{"compound": "Sr3HfMn2O9", "space_group": "P4/mmm", "method": "r2SCAN", "remark": "not the ground state", "cell volume per atom [Å³/atom]": 12}
{"compound": "A-type La2O3", "system": "under 3 GPa", "experiment": "La2O3 (Ia-3) at ambient pressure: volume 18.62 Å³/atom (diffraction)", "method": "PET-MAD-S 1.6 (machine-learned potential)", "cell volume per atom [Å³/atom]": 16}
{"compound": "AuCu3-type YIn3", "space_group": "Pm-3m", "experiment": "volume 24.33 Å³/atom (diffraction)", "method": "MACE-MPA-0 (machine-learned potential)", "cell volume per atom [Å³/atom]": 25}
{"compound": "monoclinic ordered TiSi0.5Ge0.5", "space_group": "#10", "method": "PET-OMAD-S (machine-learned potential)", "cell volume per atom [Å³/atom]": 15}
{"compound": "GeC5Si2", "space_group": "Cm", "system": "-2% uniaxial strain along [100]", "method": "MACE-MPA-0 (machine-learned potential)", "cell volume per atom [Å³/atom]": 10}
{"compound": "AuGaTe2", "space_group": "I41/amd", "method": "PBE", "cell volume per atom [Å³/atom]": 25}
{"compound": "SrCaNbZrO6", "space_group": "F-43m", "method": "r2SCAN", "cell volume per atom [Å³/atom]": 14}
{"compound": "L12 FeNi3", "system": "[111] axis strained uniaxially by +0.5%", "experiment": "unstrained FeNi3 (Pm-3m): volume 11.14 Å³/atom (diffraction)", "method": "PBEsol", "cell volume per atom [Å³/atom]": 11}
{"compound": "K2TaBiO6", "space_group": "P4/mmm", "method": "r2SCAN", "cell volume per atom [Å³/atom]": 14}
{"compound": "SmLa", "space_group": "Pm-3m", "method": "PBEsol", "cell volume per atom [Å³/atom]": 34}
{"compound": "O2Ti-II", "space_group": "#60", "experiment": "O2Ti (P42/mnm): volume 10.41 Å³/atom (diffraction)", "method": "Buckingham (force field)", "cell volume per atom [Å³/atom]": 10}
{"compound": "orthorhombic Al2Ni", "space_group": "#71", "method": "PBE", "cell volume per atom [Å³/atom]": 14}